First-principles data

Q: What does derived from HSE06, and from the study of self-trapping (r2SCAN, with the carrier's self-interaction removed), with any spin-orbit correction give for Ga2(NH2)F5 (space group C2)?
A: The calculated Eg (incl. any SOC shift) − STH level depth is 2.19 eV.

Q: What does r2SCAN meta-GGA give for ordered Cd0.5Zn0.5BeO2 (space group Pc)?
A: The shear modulus G is 72 GPa and the Young's modulus (Y) is 188 GPa.

Task: estimate the r2SCAN meta-GGA result for Cs2Al4SiP6 (space group P-4m2).
Answer: total magnetic moment per atom 0.0 μB per atom

Task: estimate the r2SCAN meta-GGA result for a (21-31)-oriented surface of AgMg26Se26At (space group R3m) (remark: may be polar).
Answer: E_surf 0.7 J/m²

Q: What does HSE06 hybrid DFT give for Li2BiTaO6 (space group R3)?
A: The calculated band gap is 3.1 eV.

Task: estimate the r2SCAN meta-GGA result for half-Heusler HfCoSb.
Answer: bulk modulus K 153 GPa

Task: estimate the r2SCAN meta-GGA result for CuTiRuO6 (space group P42nm).
Answer: formation energy -1.6 eV/atom

Q: What does HSE06+D3 give for diindium pentatelluride (space group Cc)?
A: The total magnetic moment per atom is 0.0 μB per atom.

Q: What does r2SCAN meta-GGA give for a (101)-oriented surface of La2Tm3Ru2 (space group P-1)?
A: The WF is 2.8 eV.

Task: estimate the r2SCANh result for TlZn7Be6PS13 (space group R3).
Answer: total magnetic moment per atom 0.0 μB per atom

Q: What does r2SCAN meta-GGA give for a (100)-oriented surface of rock-salt magnesium selenide (space group Fm-3m)?
A: The ionization energy is 5.5 eV.

Task: estimate the r2SCAN meta-GGA result for W5N8 (space group P63/mmc).
Answer: formation energy -0.4 eV/atom

Q: What does r2SCAN meta-GGA give for aluminum antimonate (space group I41md)?
A: The average volume per atom is 10 Å³/atom.

Task: estimate the r2SCAN+rVV10 result for GeS (space group P21/c).
Answer: calculated smallest direct gap 1.14 eV
Experiment gives GeS (Pnma) a smallest direct gap of 1.59 eV (single crystal, 295 K, photoreflectance).

Q: What does r2SCAN+rVV10 give for CsSc3S5 (space group C2/m)?
A: The crystal density is 3.35 g/cm^3, the ΔE vs. competing phases is 12 meV atom⁻¹ and the cohesive energy of the solid is 5.37 eV/atom.

Task: estimate the r2SCAN meta-GGA result for TiTa3Si2 (space group Cmmm).
Answer: shear modulus G 129 GPa and Young's modulus (Y) 320 GPa